{"compound": "PtGa2Te2 (platinum gallium telluride)", "space_group": "R-3m", "method": "DFT (r2SCAN)", "theoretical E_g [eV]": 0.0}
{"compound": "Mg2In4Se3S5", "space_group": "P3m1", "method": "hybrid DFT (HSE06)", "theoretical E_g [eV]": 1.1}
{"compound": "La2GaGe2 (lanthanum gallium germanide)", "space_group": "C2/m", "method": "DFT (r2SCAN)", "theoretical E_g [eV]": 0.0}
{"compound": "Cu5Te4 (copper telluride)", "space_group": "Pmm2", "method": "DFT (PBEsol)", "theoretical E_g [eV]": 0.0}
{"compound": "Ca2CuO3 (calcium copper oxide)", "space_group": "Immm", "method": "r²SCAN+U+rVV10", "theoretical E_g [eV]": 1.8, "experimental value": "band gap 1.7 eV (electron spectroscopy)"}
{"compound": "Al3SbTe3", "space_group": "Amm2", "method": "hybrid DFT (HSE06)", "theoretical E_g [eV]": 1.3}
{"compound": "Cs2GaSb2 (cesium gallium antimonide)", "space_group": "Pnma", "method": "hybrid DFT (HSE06)", "theoretical E_g [eV]": 1.5}
{"compound": "Cs-Al-Bi compound Cs3AlBi2", "space_group": "C2/m", "method": "G0W0 with spin-orbit coupling", "theoretical E_g [eV]": 1.1}
{"compound": "rock-salt InP", "method": "DFT (r2SCAN)", "theoretical E_g [eV]": 0.0, "experimental value": "InP (F-43m): band gap 1.35 eV (300 K)"}
{"compound": "B4O5N3H7", "space_group": "P21", "method": "DD-RSH-CAM", "theoretical E_g [eV]": 8.9}
{"compound": "Ca2Tm5S8 (calcium thulium sulfide)", "space_group": "I4/mmm", "method": "DFT (r2SCAN)", "remark": "4f levels left out", "theoretical E_g [eV]": 0.0}
{"compound": "TlGaO3 (thallium gallium oxide)", "space_group": "P6_3/mmc", "method": "hybrid DFT (HSE06)", "theoretical E_g [eV]": 1.7}
{"compound": "Mg4Ni6Ge2AsO16", "space_group": "C2/m", "method": "DFT (r2SCAN)", "theoretical E_g [eV]": 0.0}
{"compound": "BaZn4Se5", "space_group": "P-4m2", "method": "hybrid DFT (HSE06)", "theoretical E_g [eV]": 2.2}
{"compound": "A15 Ti3Ir", "space_group": "Pm-3n", "method": "DFT (r2SCAN)", "theoretical E_g [eV]": 0.0, "experimental value": "band gap 0 eV (a metal, no gap)"}
{"compound": "KPrCdZnS4", "space_group": "P3m1", "method": "hybrid DFT (HSE06)", "remark": "4f levels left out", "theoretical E_g [eV]": 2.9}
{"compound": "α-SnO", "space_group": "P4/nmm", "method": "HSE06+D3", "theoretical E_g [eV]": 0.0, "experimental value": "band gap 0.7 eV (indirect, optical absorption)"}
{"compound": "Cs3VTe4 (cesium vanadium telluride)", "space_group": "Pnma", "method": "hybrid DFT (HSE06)", "theoretical E_g [eV]": 1.7}
{"compound": "NaAg3Si2O6", "space_group": "Pca2_1", "method": "r²SCAN+rVV10", "theoretical E_g [eV]": 1.3}
{"compound": "LiO (lithium oxide)", "space_group": "C2/m", "method": "hybrid DFT (HSE06)", "theoretical E_g [eV]": 1.1, "experimental value": "LiO (P63/mmc): optical gap 3.0 eV (powder, 295 K, UV/Vis diffuse reflectance)"}
{"compound": "pyrochlore Y2Ge2O7", "method": "DD-r²SCANH with spin-orbit coupling", "theoretical E_g [eV]": 6.4}
{"compound": "Te2Se", "space_group": "P2_12_12", "method": "hybrid DFT (HSE06)", "theoretical E_g [eV]": 1.7}
{"compound": "YAgTe2 (yttrium silver telluride)", "space_group": "P3m1", "method": "r²SCAN+rVV10", "theoretical E_g [eV]": 1.3}
{"compound": "AsP7", "space_group": "P1", "method": "hybrid DFT (HSE06)", "theoretical E_g [eV]": 1.4}